Compound	Space group	System	Theory	Remark	Result	lab value
(11$\bar{2}$0) delafossite cuprous aluminate surface	#166	thickness t = 10.0 Å	PBEsol	-	IP 4.7 eV	-
rhombohedral Sr$_3$NiIrO$_6$	#167	-	HSE06	-	calculated largest energy gap near the Fermi level 1.406 eV; calculated E$_{LUMO}$ − E$_{HOMO}$ 1.378 eV; largest atomic spin magnetic moment 1.700 μB	ordered moment = 1.5 μB (rhombohedral chain structure (K4CdCl6-type), for Ni, 2 K, neutron powder diffraction)
orthorhombic AgHS	#39	-	rev-vdW-DF2	doubtful	m$_h$* (harmonic average over directions) 0.494 m_0	-
Ti2As	P31m	Nb substituting for Ti (12-fold site), 1 in 18	r2SCAN	-	length of lattice vector a 6.842 angstrom; lattice parameter c 3.572 angstrom; doped-site bond distance d$_{avg}$, averaged over the 12 nearest neighbours 2.863 angstrom; volume change per atom 0.613 %	-